{"formula": "tetragonal BiOBr", "sg": "P4/nmm", "xc": "LDA", "calculated largest Eg near the Fermi energy [eV]": 2.041, "calculated gap between the highest occupied and lowest unoccupied levels [eV]": 2.041, "experimental value": "band gap 2.8 eV"}
{"formula": "zinc-blende AlAs", "sg": "F-43m", "case": "neutral Al interstitial, 54-atom cell", "xc": "r²SCAN0", "calculated largest Eg near the Fermi energy [eV]": 1.106, "calculated gap between the highest occupied and lowest unoccupied levels [eV]": 0.844, "largest local spin magnetic moment μ_spin [μB]": 0.026, "experimental value": "undoped AlAs (F-43m): band gap 2.16 eV (approximate)"}
{"formula": "Sc3In2N5", "sg": "C2/m, monoclinic", "xc": "PBEsol", "calculated largest Eg near the Fermi energy [eV]": 1.140, "calculated gap between the highest occupied and lowest unoccupied levels [eV]": 1.140}
{"formula": "KMgP", "sg": "P4/nmm, tetragonal", "case": "neutral interstitial P (P_i), calculated in a cell of 24 atoms", "xc": "r²SCAN", "remark": "doubtful", "calculated largest Eg near the Fermi energy [eV]": 0.821}
{"formula": "MgZnCl4", "sg": "P-4m2, tetragonal", "case": "Mg-site Li (Li_Mg), 1 in every 4 substituted", "xc": "PBEsol", "calculated largest Eg near the Fermi energy [eV]": 4.027, "calculated gap between the highest occupied and lowest unoccupied levels [eV]": 0.000}
{"formula": "zinc-blende InP", "sg": "F-43m", "case": "neutral P vacancy, 32-atom cell", "xc": "r²SCAN+D4", "calculated largest Eg near the Fermi energy [eV]": 1.045, "calculated gap between the highest occupied and lowest unoccupied levels [eV]": 0.000, "experimental value": "undoped InP (zinc-blende, F-43m): band gap 1.29 eV"}
{"formula": "CdHgPCl", "sg": "Pmm2, orthorhombic", "xc": "LDA", "calculated largest Eg near the Fermi energy [eV]": 0.794, "calculated gap between the highest occupied and lowest unoccupied levels [eV]": 0.794}
{"formula": "Al4P3As", "sg": "I-42m, tetragonal", "case": "As-site Ge (Ge_As), -0.5% (001) epitaxial strain, dopant fraction 1/4", "xc": "HSE06", "calculated largest Eg near the Fermi energy [eV]": 1.097, "calculated gap between the highest occupied and lowest unoccupied levels [eV]": 0.000, "largest local spin magnetic moment μ_spin [μB]": 0.271}
{"formula": "FeMg3S8", "sg": "R-3", "xc": "PBEsol0", "calculated largest Eg near the Fermi energy [eV]": 3.300, "calculated gap between the highest occupied and lowest unoccupied levels [eV]": 3.300}
{"formula": "SnGe3Se8", "sg": "P-4, tetragonal", "xc": "r²SCAN", "calculated largest Eg near the Fermi energy [eV]": 1.746, "calculated gap between the highest occupied and lowest unoccupied levels [eV]": 1.746}
{"formula": "Pb2ZrTiO6", "sg": "Pmm2, orthorhombic", "case": "O-site Cl (Cl_O) (next to 2 Ti), 1 in every 24 substituted", "xc": "HSEsol", "remark": "doubtful: the moment doesn't fit the electron count, so bands are partly filled on this k-mesh", "calculated largest Eg near the Fermi energy [eV]": 3.125, "calculated gap between the highest occupied and lowest unoccupied levels [eV]": 0.000, "M_tot per cell [μB]": 0.750, "largest local spin magnetic moment μ_spin [μB]": 0.189}
{"formula": "CuPt-ordered GaAlAs2", "sg": "R3m, rhombohedral", "case": "Al-site Si (Si_Al), 1 in every 7 substituted", "xc": "r²SCAN", "calculated largest Eg near the Fermi energy [eV]": 1.388, "calculated gap between the highest occupied and lowest unoccupied levels [eV]": 0.000}
{"formula": "Hg2ZnSeTe2", "sg": "I-4m2, tetragonal", "case": "Te-site P (P_Te), 25% P substitution", "xc": "LAK", "calculated largest Eg near the Fermi energy [eV]": 0.238, "calculated gap between the highest occupied and lowest unoccupied levels [eV]": 0.000}
{"formula": "Ge2Sc2Te5", "sg": "P-3m1, trigonal", "case": "Sc-site Zn (Zn_Sc), 1 in every 8 substituted", "xc": "r²SCAN+rVV10", "calculated largest Eg near the Fermi energy [eV]": 0.738, "calculated gap between the highest occupied and lowest unoccupied levels [eV]": 0.000}
{"formula": "MoSSe", "sg": "P3m1, trigonal", "case": "Se-site I (I_Se) (site 2 of 4), 1 in every 12 substituted", "xc": "PBE+D3(BJ)", "calculated largest Eg near the Fermi energy [eV]": 0.421, "calculated gap between the highest occupied and lowest unoccupied levels [eV]": 0.000, "experimental value": "MoSSe (P3m1): band gap 1.96 eV (film, 1 layer, 13 K, scanning tunnelling spectroscopy)"}
{"formula": "Cd2MgZnS3Te", "sg": "Pm", "xc": "PBEsol", "calculated largest Eg near the Fermi energy [eV]": 1.123, "calculated gap between the highest occupied and lowest unoccupied levels [eV]": 1.123}
{"formula": "In2Al3As2Sb3", "sg": "Cm, monoclinic", "case": "neutral Al-on-In antisite defect (Al_In) (next to 1 As and 3 Sb), calculated in a cell of 30 atoms", "xc": "HSE06@PBE", "calculated largest Eg near the Fermi energy [eV]": 1.245, "calculated gap between the highest occupied and lowest unoccupied levels [eV]": 1.245}
{"formula": "zinc-blende GaN", "xc": "PBE", "calculated largest Eg near the Fermi energy [eV]": 1.875, "calculated gap between the highest occupied and lowest unoccupied levels [eV]": 1.875, "experimental value": "band gap 3.28 eV (zinc blende, direct)"}
{"formula": "Sc2H3P3O9", "sg": "P6_3/m, hexagonal", "case": "neutral H vacancy (V_H), calculated in a cell of 34 atoms", "xc": "r²SCAN0", "remark": "doubtful", "calculated largest Eg near the Fermi energy [eV]": 4.605}
{"formula": "GaAl2As2Sb", "sg": "P3m1", "xc": "HSE06", "calculated largest Eg near the Fermi energy [eV]": 0.672, "calculated gap between the highest occupied and lowest unoccupied levels [eV]": 0.672}
{"formula": "glaserite-type K3NaCr2O8", "case": "O-site Br (Br_O) (2-fold site), 12.5% Br substitution", "xc": "PBEsol", "calculated largest Eg near the Fermi energy [eV]": 2.522, "calculated gap between the highest occupied and lowest unoccupied levels [eV]": 0.000}
{"formula": "Ba2TiPbO6", "sg": "Fm-3m, cubic", "case": "neutral O vacancy (V_O), calculated in a cell of 30 atoms", "xc": "PBEsol", "calculated largest Eg near the Fermi energy [eV]": 0.973, "calculated gap between the highest occupied and lowest unoccupied levels [eV]": 0.973}
{"formula": "24R-SiC", "xc": "PBE", "calculated largest Eg near the Fermi energy [eV]": 1.728, "calculated gap between the highest occupied and lowest unoccupied levels [eV]": 1.728, "experimental value": "band gap 2.73 eV (24R)"}
{"formula": "SiGe", "sg": "P21/m", "case": "under +2% of biaxial strain in the (001) plane ({110} on the underlying cubic axes)", "xc": "LDA", "calculated largest Eg near the Fermi energy [eV]": 0.250, "calculated gap between the highest occupied and lowest unoccupied levels [eV]": 0.250, "experimental value": "Si0.5Ge0.5 (alloy, amorphous): optical gap 1.45 eV (film, hydrogenated a-Si,Ge:H, about 50 at.% Ge, glow discharge, Tauc plot)"}